We ran PET-OMat-S (machine-learned potential) on HfZrCo2Zn2 (space group No. 38) and found that its lowest q = 0 optical phonon frequency ν_opt (minus sign if imaginary) is 119.1 1/cm.
When C4H8N10S8 (space group No. 2) is calculated with PET-MAD-S 1.6+D3(BJ) (machine-learned potential) (remark: without LO-TO splitting), the top zone-centre optical mode is 3344 1/cm.
When Ni (space group Fm-3m) is calculated with BLYP, the magnetization M is 0.6 μ_B/atom. When Ni (Fm-3m) is measured, the saturation moment per atom is 0.606 μB (fcc, 0 K).
When ReMo3SSe7 (space group No. 156) is calculated with rVV10, the magnetization M is 0.0 μ_B/atom.
We ran r²SCAN on Al4CO4 (aluminum tetraoxycarbide) (space group No. 36) and found that its volume per atom is 12 Å^3/atom. When Al4CO4 (Cmc21) is measured, the volume is 12.46 Å³/atom (diffraction).
We ran PBEsol on RuNi3Ge2Si2 (space group No. 38) and found that its calculated band gap is 0.0 eV.
We ran HSEsol on VPt2S6 (space group No. 164) and found that its calculated band gap is 0.0 eV.
We ran PET-MAD-S 1.6 (machine-learned potential) on FrRbK2Cl4 (space group P2/m) and found that its lowest q = 0 optical phonon frequency ν_opt (minus sign if imaginary) is 39.60 1/cm.
When MnOs6Ga (space group P-6m2) is calculated with MACE-MPA-0 (machine-learned potential), the G_Hill is 133.0 GPa, the VRH Young's modulus is 349.8 GPa, the second-order elastic constant C11 is 508.8 GPa, the second-order elastic constant C12 is 225.1 GPa, the second-order elastic constant C13 is 206.7 GPa and the second-order elastic constant C33 is 549.6 GPa.
When Tl4Ga4SeSTe6 (space group No. 6) is calculated with BEEF-vdW, the calculated band gap is 0.0 eV.
When double perovskite La2FeCoO6 (space group No. 148) is calculated with HSE06, the optical absorption threshold at 10 per micron is 3.672 eV, the reflectivity R(λ = 589 nm) is 18.28 %, the 589 nm refractive index is 2.494, the imaginary part of the refractive index at 589 nm is 0.000, the 193 nm refractive index is 1.833 and the imaginary part of the refractive index at 193 nm is 0.813.
We ran DD-RSH-CAM on Na2UO4 (space group Pbam) and found that its calculated band gap is 6.0 eV.
We ran HSE06 on Mg4HgO5 (space group No. 12) and found that its calculated minimum direct band gap is 3.492 eV.
When AgIn4 (space group No. 88) is calculated with BEEF-vdW (remark: doubtful: it includes the strain energy of another functional's geometry), the formation energy is 0.1 eV/atom.
When L10 NiFe (+4.5% shear strain between [001] and [110]) is calculated with HSE12s, the calculated band gap is 0.0 eV.
When Cu3As (tricopper arsenide) (space group No. 221) is calculated with r²SCAN (remark: doubtful: the cell is unstable against strain in DFT), the second-order elastic constant C11 is 156.8 GPa, the second-order elastic constant C12 is 8.80 GPa and the second-order elastic constant C44 is -5.07 GPa.
We ran PBEsol on PtTl2F6 (space group No. 164) (+3% uniaxial strain along [1-100]) and found that its median of the optical transition energies is 6.841 eV, its strain energy E_s is 1.064 meV atom⁻¹ and its applied uniaxial stress (σ > 0 for tension) is 0.822 GPa.
We ran AM05+SOC on orthorhombic MnCoSi (space group Pnma) (+2% biaxial strain in the (001) plane) and found that its magnetization M is 1.1 μ_B/atom.
When CdCrRh4Ga2 (space group No. 123) is calculated with r2SCAN+rVV10, the magnetization M is 0.0 μ_B/atom.
When TiNb4Mo (space group F-43m) (on the lattice of TiV4Mo) is calculated with PET-OMat-S (machine-learned potential), the incompressibility is 403 GPa.
When C14H16Cu2N8S4 (space group P-1) (at 1.5 GPa) is calculated with PBEsol+DMFT (remark: doubtful: the differences between the cells may be largely numerical noise or rounding), the QP mass enhancement is 1.061.
We ran r²SCAN on Li2MgCdSb2 (space group No. 115) and found that its electron effective mass is 0.17 m_0.
When Pb5Se4Te (space group No. 164) is calculated with PET-OMat-S (machine-learned potential), the formation energy is -0.5 eV/atom.
We ran RPA@r2SCAN on Mo2Ru3Ni3 (space group No. 187) and found that its formation energy is 0.0 eV/atom.